cubic Zr3N4 by optB88-vdW → formation energy from the elements -1.75 eV per atom
C15 ZrMo2 [Fd-3m] by r2SCAN+D4 → single-crystal elastic constant C33 269 GPa, single-crystal elastic constant C44 67.4 GPa, single-crystal elastic constant C66 67.4 GPa
CrP4 [C2/c] by r2SCAN+rVV10 → speed of sound for longitudinal waves 7.33 km/s, speed of sound (shear) 4.58 km/s, Θ_D 578 K
B1 BaSe by r2SCAN+rVV10 → formation energy from the elements -2.40 eV per atom; vs experiment: formation enthalpy = -89 kcal/mol, or -1.93 eV/atom (298.15 K)
sylvanite (AgAuTe4) by r2SCAN+rVV10, Reuss's bound, as under hydrostatic pressure → bulk modulus B_0 35 GPa; vs experiment: bulk modulus = 41.1 GPa (low-pressure monoclinic P2/c, single crystal, 300 K, high-pressure XRD)
trigonal Mg4Nb2O9 (magnesium niobium oxide) [P-3c1] by HSE06+D3 → calculated VBM–CBM gap 5.41 eV
orthorhombic LaFeO3, geometry: r2SCAN+U by r2SCAN0 → calculated VBM–CBM gap 5.09 eV
cubic GdB6 (gadolinium boride) [Pm-3m] by r2SCAN+D4 (remark: in its own antiferromagnetic order) → net magnetic moment μ 0.00 μ_B/atom
monoclinic AlI3 (aluminum iodide) [P2_1/c] by HSE06 → calculated min. direct gap 4.39 eV
calciotantite (CaTa4O11) by rev-vdW-DF2 → formation energy from the elements -3.11 eV per atom
delafossite CuAlO2 [R-3m] by RPBE → electronic contribution to the dielectric constant 5.51; vs experiment: electronic permittivity = 3.6 (single crystal, along c, refractive index from interference fringes)
CsInCl3 [I4/m] by HSEsol → cell volume per atom 31.3 Å^3/atom